Simulation summary

When cubic tantalum carbide is calculated with DFT-LDA (remark: without LO-TO splitting), the ω_max(Γ) is 572 cm^-1.
We ran SevenNet-0 (machine-learned potential) on InFeO3 in R32 (+3% uniaxial strain along [0001]) and found that its mean atomic volume is 12 Å3/atom. As measured, unstrained InFeO3 (P63/mmc) has a volume of 11.67 Å³/atom (296 K, diffraction).
When MnCo7 in P4/mmm (-1.2% biaxial strain in the (001) plane) is calculated with DFT (PBEsol), the strain component in the direction normal to (001) is 1.240 %.
When Ru4RhCo3 in Pmm2 (-2% biaxial strain in the (001) plane) is calculated with SevenNet-l3i5 (machine-learned potential), the energy difference ΔE with respect to the unstrained lattice is 10.80 meV/atom and the avg. in-plane stress (+ = tension) is -6.890 GPa.
We ran revPBE on Zn2STe in P3m1 (-2.25% biaxial strain in the (11-20) plane) and found that its electron band mass is 0.17 m_0.
When Ga2Al3P5 in I-4m2 is calculated with DFT (PBE), the static k value is 11.
When tetragonal molybdenum digermanide is calculated with CHGNet 0.3.0 (machine-learned potential), the mean atomic volume is 15 Å3/atom. In experiments on MoGe2 (Pnma), the volume is 15.65 Å³/atom (diffraction).
We ran r2SCAN meta-GGA on Sn2GeSi5 in Cmm2 and found that its electron band mass is 0.32 m_0.
We ran r2SCAN meta-GGA on Mo3Co in P4/mmm (on the lattice of Fe3Co) and found that its density of states within about 0.2 eV of the Fermi energy is 0.760 states/eV per atom, its avg. Fermi velocity vF is 5.305 10⁵ m/s, its spin polarization near the Fermi level is 5.98 % and its largest atomic spin magnetic moment is 1.409 Bohr magnetons.
When WSSe in P-3m1 is calculated with PBE+D3(BJ) (remark: doubtful: the gap is so narrow that the bands may be inverted), the hole effective mass mh* harmonically averaged over directions is 0.928 m_0.
When CsVBr3 in P6_3/mmc (-3% biaxial strain in the (0001) plane) is calculated with PET-OMat-S+D3(BJ) (machine-learned potential), the mean atomic volume is 30 Å3/atom. As measured, unstrained CsVBr3 (P63/mmc) has a volume of 31.36 Å³/atom (diffraction).
We ran DFT (PBE) on GeSi2N4 in Pm (+1% uniaxial strain along [100]) and found that its energy difference ΔE with respect to the unstrained lattice is 0.908 meV/atom and its σ (uniaxial, tension positive) is 2.692 GPa.
When RbAuC2N2 in R-3 (+1.6% biaxial strain in the (0001) plane, other dimensions held) is calculated with DFT (PBE), the energy difference ΔE with respect to the unstrained lattice is 0.388 meV/atom and the avg. in-plane stress (+ = tension) is 0.251 GPa.
We ran DFT-LDA on Ti2GaAl in Pmm2 (+1.5% uniaxial strain along [100]) and found that its lattice parameter a is 2.804 Å, its lattice parameter b is 5.511 Å, its c lattice constant is 11.72 Å, its mass per unit volume is 5.293 g cm⁻³, its ⟨dNN⟩ is 2.745 Å and its min. Ti–1NN distance is 2.738 Å.
We ran MACE-MPA-0 (machine-learned potential) on Hf5Ti3N8 in C2/m (+1.8% shear strain between [010] and [001]) and found that its energy difference ΔE with respect to the unstrained lattice is 1.422 meV/atom and its shear stress τ is 2.311 GPa.
We ran DFT (PBEsol) on AgAuY2O4 in P-6m2 and found that its bulk modulus is 121 GPa.
We ran DFT (PBE) on Y2ScInN4 in I4/mmm (+2% biaxial strain in the (110) plane, other dimensions held) (remark: without LO-TO splitting) and found that its ω_max(Γ) is 455 cm^-1.
We ran DFT (PBEsol) on Ge2PbC3 in P3m1 and found that its formation energy is 0.9 eV/atom.
We ran SevenNet-0 (machine-learned potential) on Na4Cl3Br in P4/mmm and found that its mean atomic volume is 22 Å3/atom.
We ran HSE06@PBE on PbF2 in Fm-3m (+3% shear strain between [110] and [001]) and found that its calculated band gap is 5.7 eV. In experiments on unstrained PbF2 (CaF2 type, Fm-3m), the band gap is 5.0 eV (approximate).
We ran r2SCAN meta-GGA on Pd6AlBBi in P-6 (-1.2% uniaxial strain along [0001]) and found that its mean atomic volume is 15 Å3/atom.
When Li2ZnSnS4 in I-4 is calculated with SevenNet-0 (machine-learned potential), the mean atomic volume is 22 Å3/atom.
When WReS2Te2 in P-6m2 is calculated with rev-vdW-DF2, the lowest optical phonon frequency at Γ (imaginary shown as negative) is 15.19 cm^-1.
We ran r2SCAN meta-GGA on a 2D form of PbSnO2 (-0.75% uniaxial strain along a shortest lattice vector) (remark: doubtful) and found that its ionization potential (IP) is 6.0 eV.